[PET-MAD-S 1.6 (machine-learned potential)] La3NbO7 (Cmcm), under uniaxial strain of +2.4% in the [100] direction, other dimensions fixed: strain-induced change in total energy = 6.253 meV atom⁻¹, uniaxial normal stress (compression negative) = 5.574 GPa
[RPBE] Na6AsPO8 (P23), under 5 GPa: effective mass of electrons = 0.49 m₀
[HSE06 hybrid DFT] In2GaAlO6 (P-6m2): calculated minimum direct band gap = 3.530 eV
[r2SCAN+D3(BJ)-ATM] Ca3Cu2O4Cl2 (I4/mmm), +1.2% uniaxial deformation along [001]: calculated E_g = 0.00 eV; vs experiment: unstrained Ca3Cu2O4Cl2 (I4/mmm): band gap 1.4 eV (single crystal, 77 K, scanning tunnelling spectroscopy)
[PBE+SOC] SiGe (R-3m), +1% biaxial strain in the (0001) plane: calculated E_g = 0.20 eV; vs experiment: Si0.5Ge0.5 (alloy, amorphous): optical gap 1.45 eV (film, hydrogenated a-Si,Ge:H, about 50 at.% Ge, glow discharge, Tauc plot)
[MACE-MPA-0 (machine-learned potential)] Li2Ni3SbO8 (R-3m), +1.5% biaxial strain in the (0001) plane: V/N = 10.7 A^3/atom
[DFT-LDA] Mg2CdHg2Te5 (I-4m2), under biaxial strain of +1.5% in the (110) plane: V/N = 33.4 A^3/atom
[DFT (PBEsol)] VNbO2Se2 (Cmmm): DOS within ~0.4 eV of E_F = 0.603 states/eV per atom, largest on-site spin moment = 1.214 μB
[PET-OMat-S (machine-learned potential)] Sc6Cr2CN (Fm-3m) (remark: without LO-TO splitting): highest-frequency Γ mode without LO–TO splitting = 478 1/cm
[MACE-MPA-0 (machine-learned potential)] Ca2Hg2CTe (P-6): V/N = 24.1 A^3/atom
[SevenNet-l3i5 (machine-learned potential)] Hf2AlB2 (Cmmm): formation energy per atom = -0.77 eV atom⁻¹
[SevenNet-l3i5 (machine-learned potential)] AuZn3SbO6 (R-3c): V/N = 13.2 A^3/atom
[SevenNet-0 (machine-learned potential)] CuBiTe2 (R-3m): elastic constant C44 = 19.40 GPa, Poisson's ratio (Hill) = 0.392, longitudinal acoustic velocity (polycrystalline average) = 3.021 km/s, transverse elastic wave velocity in the polycrystal = 1.272 km/s, θ_D from the mean sound velocity = 142.5 K
[DFT (PBE)] Sr2AsH (P4/mmm), under biaxial strain of -2% in the (001) plane: V/N = 25.8 A^3/atom
[DFT (PBE)] Nb4AsP3 (C2), +2.4% uniaxial strain along [010], other dimensions held: average nearest-neighbor distance = 2.568 Å, min. P–1NN distance = 2.556 Å, distance from P to its farthest first-shell neighbor = 2.601 Å
[r2SCAN meta-GGA] Cd3PbS4 (Pm-3m): formation energy per atom = -0.64 eV atom⁻¹
[GFN1-xTB (tight binding)] wurtzite GaAs: G_H = 28.91 GPa, Hill-averaged Young's modulus = 73.66 GPa, elastic constant C11 = 96.61 GPa, elastic constant C12 = 36.64 GPa, elastic constant C13 = 26.46 GPa, elastic constant C33 = 117.3 GPa; vs experiment: GaAs (F-43m): Young's modulus 123 GPa; GaAs (zincblende, F-43m): shear modulus 48.8 GPa (isotropic polycrystal average)
[PET-OMAD-S (machine-learned potential)] cubic perovskite SrZrO3: min. optical phonon freq. at Γ (imag. as negative) = -84.17 1/cm
[GFN1-xTB (tight binding)] B6N5P (P-6m2): G_H = 54.16 GPa, Hill-averaged Young's modulus = 141.1 GPa, elastic constant C11 = 660.9 GPa, elastic constant C12 = 314.7 GPa, elastic constant C13 = 5.20 GPa, elastic constant C33 = 16.96 GPa
[rigid-ion Morse (force field)] BaSrZr2O6 (Pmm2) (remark: doubtful): elastic constant C44 = 75.59 GPa, Poisson's ratio (Hill) = 0.263, longitudinal acoustic velocity (polycrystalline average) = 7.429 km/s, transverse elastic wave velocity in the polycrystal = 4.212 km/s, θ_D from the mean sound velocity = 570.8 K
[DFT (PBE)] WReO6 (P4/mmm), under biaxial strain of +3% in the (110) plane: V/N = 14.4 A^3/atom
[WC] CdMnSSe (Cm), applied [010]–[001] shear of +1.2%: largest on-site spin moment = 4.000 μB
[DFT (PBE)] SrCaMn2Bi4 (P4mm) (remark: not the ground state; doubtful): DOS within ~0.2 eV of E_F = 0.670 states/eV per atom
[DFT (PBEsol)] HfZrTi2S8 (Pm): unit-cell parameter a = 6.396 Å, length of lattice vector b = 3.650 Å, unit cell dimension c = 9.846 Å, density ρ = 4.727 g/cm^3, average nearest-neighbor distance = 2.465 Å, conventional unit-cell parameter β = 108.1 degrees